Computed values

Crystal & Symmetry & Case & Method & Remark & Cell volume per atom [Å³ per atom] & expt. \\
\hline
NaCuAsO4 & I-4 & - & PBEsol & - & 13.9 & NaCuAsO4 (P21/c): volume 12.06 Å³/atom (293 K, diffraction) \\
ferroelectric LiNbO3 & R3c & - & MACE-MPA-0 (machine-learned potential) & - & 11.2 & volume 10.62 Å³/atom (293 K, diffraction) \\
LaYAgMg & P4mm & - & PET-MAD-S 1.6 (machine-learned potential) & doubtful: it relaxed to a cell whose proportions differ from the given one's by over 8% & 27.5 & - \\
triclinic LuIn$_3$O$_4$F$_4$ & P1 & - & r²SCAN & - & 12.8 & - \\
corundum-type Ti$_2$O$_3$ & - & - & PET-OMat-S (machine-learned potential) & - & 10.6 & volume 10.44 Å³/atom (diffraction) \\
orthorhombic AlAs$_{3}$BIn & Pmn2$_{1}$ & - & r²SCAN & - & 21.1 & - \\
trigonal Ga$_2$Al$_2$N$_3$As & P3m1 & at 10 GPa & PBEsol & - & 12.3 & - \\
cubic In$_4$PTe$_3$ & Pm$\bar{3}$m & - & LDA & - & 26.4 & - \\
SrS2 & I4/mcm & at 3 GPa & r²SCAN & - & 22.9 & - \\
hexagonal InSnSb & P6$_3$mc & - & HSEsol+SOC & - & 28.4 & - \\
Sb2S5 & C2/c & - & PBEsol & - & 23.7 & - \\
orthorhombic Ba$_3$PdAs$_4$ & Immm & - & HSE06 & - & 30.5 & - \\
rock-salt NbC & Fm$\bar{3}$m & +0.75% uniaxial strain along [111] & MEAM (force field) & - & 11.9 & unstrained NbC (Fm-3m): volume 11.16 Å³/atom (diffraction) \\
TiNiSi4 & C2/m & - & HSEsol+SOC & - & 14.2 & - \\
orthorhombic Ca$_2$Au$_2$CoNiP$_4$ & C222 & - & HSE06 & - & 16.8 & - \\
rhombohedral Mg$_2$Zn$_3$Al & R$\bar{3}$m & -1.6% biaxial strain in the (0001) plane & PET-OMAD-S (machine-learned potential) & - & 16.2 & - \\
rutile SnO2 & P42/mnm & +2% biaxial strain in the (100) plane & SevenNet-l3i5 (machine-learned potential) & - & 12.8 & unstrained SnO2 (P42/mnm): volume 11.91 Å³/atom (diffraction) \\
tetragonal In$_2$B$_3$N$_5$ & I$\bar{4}$m2 & at 2 GPa & LDA & - & 8.8 & - \\
cubic ZrCoNiZn & F$\bar{4}$3m & - & rSCAN & - & 13.6 & - \\
trigonal Y$_2$H$_2$ClI$_3$ & P3m1 & - & r2SCAN+D3(BJ) & - & 24.8 & - \\
L10 AuCu & P4/mmm & -1% uniaxial strain along [100] & rMS-RPBEl & - & 14.3 & unstrained AuCu (P4/mmm): volume 14.39 Å³/atom (diffraction) \\
thortveitite-type In$_2$Si$_2$O$_7$ & - & - & PBEsol+D3 & - & 12.0 & volume 11.89 Å³/atom (300 K, diffraction) \\
Ca2BaTe3 & P-3m1 & - & LDA & - & 33.3 & - \\
trigonal Sn$_2$TiS$_3$Se$_3$ & P3m1 & at 1 GPa & LDA & - & 21.2 & - \\